First-principles data

[PBE+D3(BJ)] CaF2 [Fm-3m], -1.5% uniaxial strain along [110]: ΔE vs. the undeformed cell = 1.223 meV atom⁻¹, uniaxial stress (tension positive) = -1.405 GPa
[DFT (PBEsol)] GdLuO3 [P3m1]: volume = 13.0 Å³ per atom
[DFT (PBEsol)] Mg3SnZr2O9 [Cmmm, #65], at 12 GPa: calculated band-gap energy = 1.48 eV
[PET-OMat-S+D3(BJ) (machine-learned potential)] GaAl5N6 [P3m1, #156]: volume = 10.6 Å³ per atom
[DFT (PBEsol)] Si [Pm-3m]: volume = 15.9 Å³ per atom [measured: Si (Fd-3m): volume 20.02 Å³/atom (298 K, diffraction)]
[SevenNet-0 (machine-learned potential)] MoNiSi [F-43m, #216]: volume = 14.4 Å³ per atom
[PW91] Fe2RhCo [Cmmm, #65], +1.5% biaxial strain in the (100) plane: D(E) averaged from about 0.2 eV below to about 0.2 eV above E_F = 0.888 states/eV per atom, spin polarization near the Fermi level = -62.16 %, highest spin magnetic moment among all atomic sites = 2.944 μ_B
[DFT (PBE)] MnFeCo3Pd3 [P4mm, #99]: magnetic moment per atom = 1.61 μB per atom
[EAM (force field)] W2Co2CuAl3 [Pmmm, #47] (remark: doubtful: it relaxed to a cell whose proportions differ from the given one's by over 8%): bulk modulus = 144 GPa
[DFT (PBEsol)] Hg4ZnSe5 [R3m, #160], +1% biaxial strain in the (0001) plane: lattice strain Δd/d_0 of the (0001) planes = -0.849 %
[MACE-MPA-0 (machine-learned potential)] SnGe [F-43m, #216]: Hill-averaged shear modulus G_H = 19.15 GPa, Hill-averaged Young's modulus = 51.19 GPa, C11 = 69.76 GPa, C12 = 43.33 GPa, C44 = 24.56 GPa
[DFT (PBEsol)] SiSn [F-43m] (remark: doubtful: it includes the strain energy of another functional's geometry): structural energy difference relative to the R-3m form = -82.61 meV atom⁻¹
[DFT (LDA)] CsAsCl4 [Cmmm]: calculated minimum vertical band gap = 2.144 eV
[DFT (r2SCAN)] Hf2N2O [Cmc21]: volume = 20.1 Å³ per atom
[MACE-MPA-0 (machine-learned potential)] MnFePtPd [Cmmm]: Hill-averaged shear modulus G_H = 63.05 GPa, Hill-averaged Young's modulus = 166.8 GPa, ν_VRH = 0.323, polycrystalline longitudinal elastic wave velocity v_l = 4.529 km/s, transverse acoustic velocity v_T in polycrystalline form = 2.315 km/s, Debye temperature from elastic wave velocities = 316.3 K
[SevenNet-l3i5 (machine-learned potential)] Hg2SSe [P3m1, #156]: frequency of the lowest Γ-point optical mode (negative values denote imaginary frequencies) = 19.91 cm-1
[DFT (PBE)] Ga6AlSb7 [R3, #146]: lattice parameter along the a axis = 11.63 angstrom, length of lattice vector c = 10.76 angstrom, D_calc = 5.127 g/cm^3, average nearest-neighbour interatomic distance = 2.691 angstrom
[revPBE] magnesium metasilicate (MgSiO3) [R32, #155]: calculated band-gap energy = 4.95 eV [measured: MgSiO3 (enstatite, Pbca): band gap 8.8 eV (300 K, normal-incidence specular reflectance)]
[PET-MAD-S 1.6 (machine-learned potential)] rock-salt LaN [Fm-3m]: Hill-averaged shear modulus G_H = 76.35 GPa, Hill-averaged Young's modulus = 193.0 GPa, C11 = 252.9 GPa, C12 = 77.70 GPa, C44 = 69.64 GPa, ν_VRH = 0.264
[DFT (PBE)] dimanganese arsenide (Mn2As) [P-62m, #189]: ΔE_f = -0.16 eV per atom
[DFT (PBEsol)] AlNO4 [P3221, #154]: static dielectric constant = 7.9
[rSCAN] metallic silver (Ag): volume = 17.3 Å³ per atom [measured: volume 17.05 Å³/atom (293 K, diffraction)]
[DFT (PBEsol)] titanium (Ti) [Im-3m, #229]: D_calc = 4.830 g/cm^3, average nearest-neighbour interatomic distance = 2.775 angstrom, lattice parameter along the a axis = 3.205 angstrom, ⟨d_NN⟩ (Ti site, 8-fold coordination) = 2.775 angstrom [measured: density 4.35 g/cm³ (β (bcc)), a = 3.307 Å (β (bcc), above 900 °C)]
[DFT (PBE)] InGaAl2P3As [Pmm2, #25]: lattice parameter along the a axis = 4.007 angstrom, b-axis lattice constant = 8.029 angstrom, length of lattice vector c = 5.669 angstrom, D_calc = 3.699 g/cm^3, average nearest-neighbour interatomic distance = 2.416 angstrom